rutile NiF2 (P42/mnm): calculated and measured properties

Shear modulus: calculated: rev-vdW-DF2 37.8 GPa; DFT-PBEsol 41.45 GPa; hybrid DFT (HSE06) 46.5 GPa; DFT-PBE 40.5 GPa; PBE+U 41.5 GPa; r²SCANh 45 GPa; DFT (LDA) 41.2 GPa; PBE0 46.6 GPa; PET-OMat-S (machine-learned potential) 45.59 GPa; BLYP 40.6 GPa; revPBE 39.4 GPa; r²SCAN+D3 40.1 GPa; AM05 42.5 GPa; DFT (r2SCAN) 42.8 GPa | measured: 45.2 GPa (single crystal, Voigt-Reuss-Hill average of measured single-crystal constants); 45.9 GPa (rutile, 300 K, Hill average from single-crystal elastic constants, ultrasonic pulse)
C33: calculated: HSEsol 236 GPa; RPBE 175 GPa; hybrid DFT (HSE06) 218 GPa; PBE0 220 GPa; rev-vdW-DF2 207 GPa; DFT (LDA) 241 GPa; r²SCAN0 235 GPa; r²SCAN+U 222 GPa; DFT-PBEsol 215 GPa; DFT-PBE 195 GPa; BLYP 190 GPa; vdW-DF3-opt2 212 GPa; DFT (r2SCAN) 223 GPa; r²SCAN+rVV10 228 GPa | measured: 220.8 GPa (300 K, ultrasonic pulse superposition)